Simulation summary

We ran HISS on Co1 Mn1 Ni2 Pd2 (space group P2/m) (-1.5% [010] uniaxial strain) (remark: doubtful: the cell isn't fully relaxed) and found that its magnetic moment per atom is 1.4 μ_B/atom. When YMnFeGe2 (space group I-4m2) (+1.5% biaxial strain in the (001) plane, other dimensions held) is calculated with HISS, the magnetic moment per atom is 1.2 μ_B/atom. We ran PBEsol on NiTiO3 (space group R32) (-4.5% biaxial strain in the (0001) plane, other dimensions held) (remark: not the ground state; doubtful: the cell isn't fully relaxed) and found that its magnetic moment per atom is 0.4 μ_B/atom. Measurements on unstrained NiTiO3 (R-3) find a saturation moment per atom of 0.446 μB (in a saturating field, 1.5 K, pulsed-field magnetisation). When Ir1 Mo1 O6 Ru1 (space group P3m1) is calculated with LDA, the magnetic moment per atom is 0.2 μ_B/atom. We ran r2SCAN on O4 V1 W1 (space group Pmc2_1) (lattice parameters set to TiVO4 values) and found that its magnetic moment per atom is 0.3 μ_B/atom. We ran BLYP on Cl6 Cs1 Mn1 Y1 (space group P-31c) and found that its magnetic moment per atom is 0.6 μ_B/atom. We ran r2SCAN on Mn1 Ni5 Rh1 Ta1 (space group Pmmm) and found that its magnetic moment per atom is 0.7 μ_B/atom. We ran PBEsol on Co4Ga3Ge (space group P4/mmm) and found that its magnetic moment per atom is 0.2 μ_B/atom. When CsKRhF6 (space group P3m1) (+1.5% shear strain between [0001] and [1-100]) is calculated with r2SCAN, the magnetic moment per atom is 0.1 μ_B/atom. When B4 U1 W1 (space group Cmmm) (biaxially strained by +1% in the (001) plane) is calculated with PBEsol (remark: doubtful), the magnetic moment per atom is 0.1 μ_B/atom. When Au1 Co4 Ta1 (space group F-43m) is calculated with PBEsol (remark: doubtful), the magnetic moment per atom is 0.5 μ_B/atom. We ran PBEsol on FeTe (space group P63/mmc) and found that its magnetic moment per atom is 0.8 μ_B/atom. When Y2Mn2Ga2C (space group C2/m) is calculated with HSE06, the magnetic moment per atom is 1.0 μ_B/atom. We ran PBEsol on Cu1 Ge1 O5 Sn1 (space group C2/c) (lattice parameters set to CdSnGeO5 values) and found that its magnetic moment per atom is 0.1 μ_B/atom. We ran HSE12 on Co2 Hg1 Rh1 Sc4 (space group R-3m) (biaxially strained by +1.2% in the (0001) plane) and found that its magnetic moment per atom is 0.4 μ_B/atom. When Co4 Mo1 Pt1 (space group F-43m) (biaxially strained by +3% in the (001) plane) is calculated with LDA, the magnetic moment per atom is 0.4 μ_B/atom. We ran r2SCAN on Mn2 Zn3 Zr1 (space group P4/mmm) (biaxially strained by -2% in the (001) plane) and found that its magnetic moment per atom is 0.0 μ_B/atom. When Ba2 F6 Ni1 (space group I4/mmm) is calculated with LDA, the magnetic moment per atom is 0.2 μ_B/atom. When Mn2 Mo1 N1 (space group R3m) is calculated with PBEsol, the magnetic moment per atom is 0.3 μ_B/atom. When Fe5 Ni6 Pd1 (space group Cmmm) (-4.5% [100] uniaxial strain) is calculated with LDA, the magnetic moment per atom is 1.4 μ_B/atom. We ran r2SCAN+D3(BJ) on S7 Te1 V2 W2 (space group P3m1) (lattice parameters set to Nb2W2S7Te values) and found that its magnetic moment per atom is 0.2 μ_B/atom. When Bi2 Mn1 Sr1 (space group I-4m2) (under an applied pressure of 6 GPa) is calculated with HSE06, the magnetic moment per atom is 0.0 μ_B/atom. When Mo2V2STe7 (space group P3m1) (+1% uniaxial strain along [0001]) is calculated with r2SCAN+D3(BJ), the magnetic moment per atom is 0.2 μ_B/atom. When Cd2 Cu1 F8 Sr1 (space group Cmmm) is calculated with vdW-DF2, the magnetic moment per atom is 0.1 μ_B/atom.